DFT results

Q: What does CAM-B3LYP give for ordered In0.75Al0.25Sb0.25As0.75 [Pmm2] (at 2 GPa)?
A: The computed lowest direct bandgap is 2.890 eV.

Task: estimate the HISS+SOC result for BaNb2O6 (barium metaniobate) [C2/m] (-1.6% uniaxial strain along [001]).
Answer: computed lowest direct bandgap 5.990 eV, ΔE vs. the undeformed cell 1.734 meV/atom and uniaxial stress (+ tensile, − compressive) -2.285 GPa
Experimentally, unstrained BaNb2O6 (C2221) has a band gap of 3.84 eV (powder, diffuse reflectance).

Task: estimate the HSE06+D3 result for MgGeO3 [P21/m].
Answer: a-axis length 5.524 Å, unit-cell edge length b 2.974 Å, lattice constant c 7.454 Å, crystallographic density Dx 3.970 g cm⁻³, mean nearest-neighbour (NN) spacing 1.785 Å and cell angle beta (conventional cell) 98.10 degrees
Measurements on MgGeO3 (ilmenite, R-3) find a density of 4.97 g/cm³.

Q: What does vdW-DF-cx give for ordered In0.4Ga0.2Al0.4P [I-4m2]?
A: The orientationally averaged effective hole mass (harmonic average) is 0.246 m₀.

Task: estimate the r2SCAN+D3(BJ)-ATM result for Na2LiPO4 [I-42m].
Answer: CBM effective mass 0.54 m₀

Q: What does r2SCAN+D3(BJ) give for InSb (indium antimonide) [Cmcm]?
A: The mean density of states in a window of roughly ±0.4 eV centred on EF is 0.376 states/eV per atom.

Q: What does rSCAN give for HgSc4As4Se [R3m] (+3% uniaxial strain along [11-20])?
A: The computed band gap Eg is 1.63 eV.

Q: What does MACE-MPA-0 (machine-learned potential) give for TbRu2B2 [I4/mmm] (on the lattice of TbFe2B2)?
A: The lowest zone-centre optic mode frequency (negative when imaginary) is 127.7 cm⁻¹.

Task: estimate the PET-OMat-S (machine-learned potential) result for ordered KZnP0.5As0.5 [P-6m2] (remark: without LO-TO splitting).
Answer: highest phonon wavenumber at q = 0 (without LO–TO splitting) 274 cm⁻¹

Q: What does CHGNet 0.3.0 (machine-learned potential) give for ordered Mg0.2Hg0.8S0.8Se0.2 [R3m] (+1.6% biaxial strain in the (0001) plane, other dimensions held) (remark: without LO-TO splitting)?
A: The highest phonon wavenumber at q = 0 (without LO–TO splitting) is 273 cm⁻¹.

Task: estimate the GLLB-SC result for GaAl2N3 [I-4m2] (+2.4% uniaxial strain along [100], other dimensions held).
Answer: computed lowest direct bandgap 4.734 eV
Experiment gives GaAl2N3 (alloy, P63mc) a band gap of 4.87 eV (film, optical transmittance and reflectance).

Task: estimate the r²SCAN result for KNaSnF6 [P312] (remark: doubtful: two programs disagree under PBEsol).
Answer: lattice constant c 5.416 Å

Task: estimate the HSE06 result for ordered Ta0.5Nb1.5CP [P3m1].
Answer: mean atomic volume 13.4 Å³ per atom

Q: What does PET-OMAD-S (machine-learned potential) give for Ca3Mg2Cu2As4 [P-3m1]?
A: The Voigt–Reuss–Hill shear modulus is 40.46 GPa, the polycrystalline Young's modulus (Hill) is 98.67 GPa, the elastic stiffness coefficient c11 is 132.3 GPa, the elastic stiffness coefficient c12 is 42.11 GPa, the elastic stiffness coefficient c13 is 29.02 GPa and the elastic stiffness coefficient c33 is 81.25 GPa.

Q: What does r²SCAN give for Ni3InAl2 [P4/mmm]?
A: The mean atomic volume is 12.9 Å³ per atom.

Task: estimate the HSE06 result for ScZrTi2Bi2 [I4mm].
Answer: elastic stiffness coefficient c33 169.9 GPa, elastic stiffness coefficient c44 54.66 GPa, VRH Poisson's ratio 0.277, longitudinal acoustic velocity (polycrystalline average) 4.584 km/s, polycrystalline shear wave velocity 2.547 km/s and θD from the mean sound velocity 303.2 K

Q: What does r²SCAN give for MnNi2Ga [P4/mmm] (remark: without LO-TO splitting)?
A: The highest phonon wavenumber at q = 0 (without LO–TO splitting) is 280 cm⁻¹.

Task: estimate the r²SCAN result for ordered Hf0.5Ti0.5Nb4 [Cmmm] (+4.5% biaxial strain in the (010) plane, other dimensions held) (remark: without LO-TO splitting).
Answer: highest phonon wavenumber at q = 0 (without LO–TO splitting) 199 cm⁻¹

Task: estimate the PET-MAD-S 1.6 (machine-learned potential) result for Hf2Ti4CN5 [P3m1] (remark: without LO-TO splitting).
Answer: highest phonon wavenumber at q = 0 (without LO–TO splitting) 639 cm⁻¹

Task: estimate the r2SCAN+rVV10 result for L12 Pt3Pb [Pm-3m].
Answer: mean density of states in a window of roughly ±0.2 eV centred on EF 0.284 states/eV per atom and avg. Fermi velocity vF 3.063 10⁵ m/s

Task: estimate the r²SCAN result for ordered LiMg0.5Zn0.25Cd0.25As [I-42m].
Answer: ΔHf -0.75 eV atom⁻¹

Task: estimate the PBEsol result for TaAs2 (tantalum diarsenide) [P-1].
Answer: mean atomic volume 17.7 Å³ per atom

Q: What does r²SCAN give for Ru2IrNi2Al5 [P4mm] (-1.5% uniaxial strain along [100])?
A: The lattice constant c is 14.44 Å, the crystallographic density Dx is 8.490 g cm⁻³, the mean nearest-neighbour (NN) spacing is 2.519 Å, the smallest first-neighbour distance of aluminum is 2.478 Å, the longest Al–neighbour distance in the first coordination sphere is 3.055 Å and the mean lateral strain ε_lat is 0.456 %.

Q: What does MACE-MPA-0+D3(BJ) (machine-learned potential) give for ordered BaAgBiSe2.5S0.5 [Pm]?
A: The Voigt–Reuss–Hill shear modulus is 19.56 GPa, the polycrystalline Young's modulus (Hill) is 50.80 GPa, the ω_max(Γ) of the simulation cell is 206.4 cm⁻¹, the excess enthalpy over a mechanical mixture of P21/m BaAgBiSe3 and P21/m BaAgBiS3 is 3.139 meV/atom, the VRH Poisson's ratio is 0.299 and the longitudinal acoustic velocity (polycrystalline average) is 3.215 km/s.